Compound & Space group & Case & Theory & Remark & Result & lab value \\
\hline
LiH & Fm-3m & -1% biaxial strain in the (001) plane & DFT (PBEsol) & - & density 0.857 g/cm³; mean distance to the nearest neighbour 1.967 Å; shortest distance from Li to its first shell of neighbours 1.967 Å; longest distance from Li to its first shell of neighbours 1.991 Å; strain normal to the (001) plane 0.223 % & unstrained LiH (Fm-3m): density 0.764 g/cm³ \\
GaAlN2 & P3m1 & - & GW (G₀W₀@PBE) & - & theoretical band gap 4.3 eV & - \\
Bi2S3 (bismuth(III) sulfide) & R-3m & ε_biax = -0.75% in the (0001) plane & GW (G₀W₀@PBE) & - & theoretical smallest direct gap 1.143 eV & Bi2S3 (Pnma): smallest direct gap 1.7 eV (electrodeposited film) \\
1T-SnSSe & - & at 3 gigapascals & PBE+D3(BJ) & - & volume 22 Å³ per atom & - \\
Pb2CGe & Pmn21 & - & DFT (PBEsol) & - & formation energy 1.0 eV per atom & - \\
KVSe2 & R3m & - & DFT (LDA) & - & density of states within about 0.2 eV of the Fermi level 1.071 states/eV per atom; mean Fermi velocity 0.923 10⁵ m/s; spin polarisation near the Fermi level 99.98 %; largest spin moment on one atom 1.817 μB & - \\
M'-lutetium tantalate & P2/c & uniaxial [010] strain of +1% & HSE06@PBE & - & theoretical band gap 6.0 eV & - \\
AgScTa2O7 & P4/mmm & - & MACE-MPA-0+D3(BJ) (machine-learned potential) & without LO-TO splitting & highest zone-center phonon 876 cm⁻¹ & - \\
ThCo3 & R-3m & ε_biax = +1% in the (0001) plane & optB88-vdW & - & density of states within about 0.4 eV of the Fermi level 1.487 states/eV per atom; spin polarisation near the Fermi level -9.81 %; largest spin moment on one atom 0.373 μB & - \\
CsMgBr3 (cesium magnesium bromide) & P6_3/mmc & - & DFT (LDA) & - & electron effective mass 0.28 electron masses & - \\
MnFeNi2 & Pmmm & -1% biaxial strain in the (100) plane & PET-OMat-S (machine-learned potential) & - & volume 12 Å³ per atom & - \\
Fe2Ge3Si & Fmm2 & +4.5% shear deformation between [001] and [010] & DFT (PBEsol) & - & mean distance to the nearest neighbour 2.455 Å; shortest distance from Ge to its first shell of neighbours 2.459 Å; longest distance from Ge to its first shell of neighbours 3.176 Å & - \\
CdSnS2 & P4mm & - & rev-vdW-DF2 & - & volume 24 Å³ per atom & - \\
WO2 & P63/mmc & - & r2SCAN+rVV10 & - & theoretical smallest direct gap 1.702 eV & - \\
Pb2SnTiO6 & Imm2 & - & B3LYP & - & theoretical band gap 4.4 eV & - \\
ScBi2TiO6 & R3 & - & SevenNet-l3i5 (machine-learned potential) & - & shear modulus (Hill average) 30.98 GPa; Young's modulus (Hill average) 78.00 GPa; elastic constant C11 123.9 GPa; elastic constant C12 62.51 GPa; elastic constant C13 25.10 GPa; elastic constant C33 60.89 GPa & - \\
SbReVO6 & P21 & - & PBE+U & - & lattice constant a 5.565 Å; lattice constant b 5.137 Å; lattice constant c 8.573 Å; β of the conventional cell 90.80 ° & - \\
RuFe3Si4 & R3 & ε_biax = +0.5% in the (0001) plane & DFT (PBEsol) & - & lowest optical phonon at the zone centre (negative if imaginary) 187.2 cm⁻¹ & - \\
In2AlP3 & I-4m2 & lattice parameters set to In2AlAs3 values & DFT (PBEsol) & - & mean distance to the nearest neighbour 2.553 Å; mean distance from the P site to its 4 nearest neighbours 2.577 Å & - \\
Ru4Pb3Si & R3 & - & PET-MAD-S 1.6 (machine-learned potential) & - & bulk modulus 114 GPa & - \\
CrSb2 (chromium diantimonide) & Fdd2 & - & DFT (PBEsol) & - & magnetic moment 0.0 μB per atom & CrSb2 (I4/mcm): saturation moment per atom 0.4 μB (saturation moment) \\
WMoN2 & Pmm2 & - & DFT (r2SCAN) & - & volume 10 Å³ per atom & - \\
Y2GaAlN4 & Cm & - & DFT (LDA) & - & theoretical smallest direct gap 1.423 eV & - \\
SnSe2 (tin diselenide) & - & ultrathin sheet & PW91 & - & electron affinity 5.4 eV & - \\